DFT results

BEEF-vdW predicts that HfSnPtSe5S (P1) has a V/N of 27.4 A^3/atom.
SevenNet-l3i5 (machine-learned potential) predicts that CsWBr6 (No. 166) (biaxial ε∥ = +3%, (0001) plane) has a V/N of 40.3 A^3/atom.
PET-OMat-S (machine-learned potential) predicts that Cu3Au-type MnNi3 has a V/N of 11.2 A^3/atom. In experiments on MnNi3 (Pm-3m), the volume is 11.60 Å³/atom (diffraction).
PET-MAD-S 1.6 (machine-learned potential) gives ZnAs2 (No. 33) a V/N of 23.3 A^3/atom. Measurements on ZnAs2 (P21/c) find a volume of 23.29 Å³/atom (diffraction).
HSE06 hybrid DFT gives NbPt2 (No. 63) a V/N of 16.0 A^3/atom. Measurements on NbPt2 (Immm) find a volume of 15.60 Å³/atom (diffraction).
AM05 predicts that β-HgS (F-43m) has a V/N of 25.8 A^3/atom. When it is measured, the volume is 25.05 Å³/atom (diffraction).
HISS predicts that AgBS2 (C2/m) has a V/N of 18.0 A^3/atom.
DFT-LDA gives BaGa (No. 74) a V/N of 28.5 A^3/atom.
r2SCAN+D3(BJ) predicts that β-GaSe (No. 194) (biaxial ε∥ = -1%, (10-10) plane) has a V/N of 24.2 A^3/atom. Experimentally, unstrained GaSe (P63/mmc) has a volume of 24.13 Å³/atom (diffraction).
r2SCAN meta-GGA predicts that MgZr3Pt2AgAl2 (No. 38) has a V/N of 18.4 A^3/atom.
vdW-DF-cx predicts that NbPt2S2Se4 (No. 156) has a V/N of 20.4 A^3/atom.
PET-OMat-S (machine-learned potential) gives In4Ga2As3Sb3 (No. 156) a V/N of 31.2 A^3/atom.
PET-MAD-S 1.6+D3(BJ) (machine-learned potential) predicts that Li3MoO3F3 (No. 146) has a V/N of 10.0 A^3/atom.
SOGGA predicts that Na2GeN2 (No. 139) has a V/N of 16.0 A^3/atom.
DFT (PBEsol) gives SrAg2PbCl6 (No. 148) a V/N of 28.2 A^3/atom.
r2SCAN meta-GGA gives CdY3N (No. 47) a V/N of 22.7 A^3/atom.